{"formula": "Tl3TeCl", "sg": "C2/m", "xc": "r2SCAN+rVV10", "harmonic average of the effective mass of holes over crystal directions [m0]": 0.865}
{"formula": "chalcopyrite zinc silicon nitride", "xc": "PBEsol+D3(BJ)", "electron effective mass m* [m0]": 0.35}
{"formula": "BaMg4Pb2Si", "sg": "P4/mmm, tetragonal", "xc": "DFT (LDA)", "formation energy [eV atom⁻¹]": -0.3}
{"formula": "W2AlC", "sg": "P63/mmc", "case": "-0.75% biaxial strain in the (10-10) plane", "xc": "DFT-r2SCAN", "average DOS within approximately ±0.2 eV of the Fermi level [states/eV per atom]": 0.572, "total energy per atom referenced to zero strain [meV/atom]": 1.802, "direction-averaged in-plane stress σ_ip (positive for tension) [GPa]": -3.242}
{"formula": "SrPb4Se5", "sg": "Immm", "xc": "GW (G₀W₀@HSE06)", "computed bandgap energy [eV]": 1.5}
{"formula": "Ni3Al", "sg": "Fm-3m", "xc": "EAM (force field)", "lowest optical phonon frequency at Γ (imaginary shown as negative) [cm-1]": 226.6}
{"formula": "Cs2ZrF6", "sg": "P-3m1", "case": "on the lattice of Cs2TiF6", "xc": "DFT-r2SCAN", "mean nearest-neighbor separation [Å]": 2.239, "⟨d⟩ from the Zr site to its 6 NNs [Å]": 2.016}
{"formula": "LiLa2AuO2Te2", "sg": "P-4m2", "case": "-0.75% biaxial strain in the (001) plane", "xc": "r2SCAN+D3(BJ)", "total (electronic + ionic) dielectric constant": 19}
{"formula": "W2CoRu5", "sg": "I4/mmm, tetragonal", "xc": "DFT-PBEsol", "single-crystal elastic constant C33 [GPa]": 466.5, "single-crystal elastic constant C44 [GPa]": 240.0, "highest Γ-point phonon frequency of the simulation cell [cm-1]": 269.7, "Poisson's ratio ν_H in the Hill approximation": 0.282, "polycrystalline longitudinal sound velocity [km/s]": 6.248, "transverse acoustic velocity v_T in polycrystalline form [km/s]": 3.441}
{"formula": "Ta3NbTi2C6", "sg": "P3m1, trigonal", "xc": "DFT-PBEsol", "intrinsic resistivity at 300 K [μΩ-cm]": 19}
{"formula": "Ga2Al2BN5", "sg": "R3m, rhombohedral", "xc": "DFT-PBEsol", "mean atomic volume [A^3/atom]": 10}
{"formula": "NiBiSe", "sg": "Pmn2_1, orthorhombic", "xc": "SevenNet-0 (machine-learned potential)", "Hill-averaged shear modulus G_H [GPa]": 15.49, "Young's modulus E in the Hill approximation [GPa]": 43.68, "Poisson's ratio ν_H in the Hill approximation": 0.410, "polycrystalline longitudinal sound velocity [km/s]": 3.324, "transverse acoustic velocity v_T in polycrystalline form [km/s]": 1.298, "Debye characteristic temperature from elastic data [K]": 159.1}
{"formula": "HfZrNb2Si2", "sg": "I4mm", "xc": "DFT-r2SCAN", "average DOS within approximately ±0.2 eV of the Fermi level [states/eV per atom]": 0.465}
{"formula": "Ba2BiNbO6", "sg": "C2/m", "xc": "DFT-r2SCAN", "electron effective mass m* [m0]": 0.53}
{"formula": "CuScCl4", "sg": "I-4", "xc": "r2SCAN+D3(BJ)", "average high-frequency dielectric constant": 3.574, "static refractive index n(0) averaged over directions": 1.890, "birefringence (n_e − n_o)": 0.120}
{"formula": "Al2WO6", "sg": "P-31m, trigonal", "case": "under biaxial strain of -3.6% in the (0001) plane, other dimensions fixed", "xc": "DFT-PBEsol", "total energy per atom referenced to zero strain [meV/atom]": 49.48, "direction-averaged in-plane stress σ_ip (positive for tension) [GPa]": -25.52}
{"formula": "GdCuMnGe2", "sg": "I-4m2, tetragonal", "case": "(100) biaxial strain, ε = -3.6%", "xc": "SevenNet-l3i5 (machine-learned potential)", "lowest optical phonon frequency at Γ (imaginary shown as negative) [cm-1]": 80.42}
{"formula": "Lu3InS", "sg": "Pm-3m, cubic", "xc": "LAK", "mean atomic volume [A^3/atom]": 26}
{"formula": "Ga3AlSb2As2", "sg": "Amm2, orthorhombic", "xc": "DFT-HSE06", "computed bandgap energy [eV]": 0.8}
{"formula": "Hf6PtAl2", "sg": "P-62m, hexagonal", "case": "at 8 GPa", "xc": "DFT-r2SCAN", "average DOS within approximately ±0.2 eV of the Fermi level [states/eV per atom]": 0.714}
{"formula": "cesium hexachlorozirconate (Cs2ZrCl6)", "sg": "P-3m1, trigonal", "case": "+1% [1-100] uniaxial strain", "xc": "DFT-HSE06", "remark": "without LO-TO splitting", "maximum zone-center phonon frequency (no LO-TO splitting) [cm-1]": 320}
{"formula": "RbLiWO4", "sg": "I-4, tetragonal", "case": "uniaxial [001] strain of -3.6%, laterally clamped", "xc": "mBJ", "computed bandgap energy [eV]": 6.5}
{"formula": "MgCN2", "sg": "R-3m", "case": "+0.75% biaxial strain in the (0001) plane", "xc": "DFT (LDA)", "mean atomic volume [A^3/atom]": 11}
{"formula": "infinite-layer CaCuO2", "case": "(110) biaxial strain, ε = -0.8%", "xc": "DFT-HSE06", "average DOS within approximately ±0.2 eV of the Fermi level [states/eV per atom]": 0.138}
{"formula": "K2Sn2PSb", "sg": "P3m1, trigonal", "case": "keeping the Rb2Sn2PSb lattice", "xc": "MACE-MPA-0 (machine-learned potential)", "lowest optical phonon frequency at Γ (imaginary shown as negative) [cm-1]": 22.89}
{"formula": "InTaTe4", "sg": "P2/c, monoclinic", "xc": "DFT-HSE06", "formation energy [eV atom⁻¹]": -0.2}
{"formula": "CaTiPt2In", "sg": "I-4m2, tetragonal", "xc": "DFT-HSE06", "computed bandgap energy [eV]": 0.0}
{"formula": "Ba6HfO8", "sg": "Fm-3m, cubic", "xc": "DFT-HSE06", "lattice parameter a [Å]": 10.74, "density ρ [g/cm3]": 6.062, "mean nearest-neighbor separation [Å]": 2.433, "avg. distance from Ba to its 6 NNs [Å]": 2.721}
{"formula": "In2AlP2Sb", "sg": "P3m1, trigonal", "xc": "MACE-MPA-0 (machine-learned potential)", "formation energy [eV atom⁻¹]": -0.2}
{"formula": "GeSeH2", "sg": "Cm", "xc": "r2SCAN+rVV10", "density ρ [g/cm3]": 3.033, "mean nearest-neighbor separation [Å]": 1.638, "lattice parameter a [Å]": 6.254, "lattice parameter b [Å]": 3.609, "β (conventional cell) [degrees]": 106.8, "⟨d⟩ from the Se site to its 3 NNs [Å]": 2.531}
{"formula": "BeZnSe2", "sg": "R-3m", "xc": "SG4", "formation energy [eV atom⁻¹]": -0.3}
{"formula": "P", "sg": "R-3m", "case": "at 2 GPa", "experiment": "P (Cmce) at ambient pressure: volume 19.03 Å³/atom (293 K, diffraction)", "xc": "PET-OMat-S+D3(BJ) (machine-learned potential)", "mean atomic volume [A^3/atom]": 20}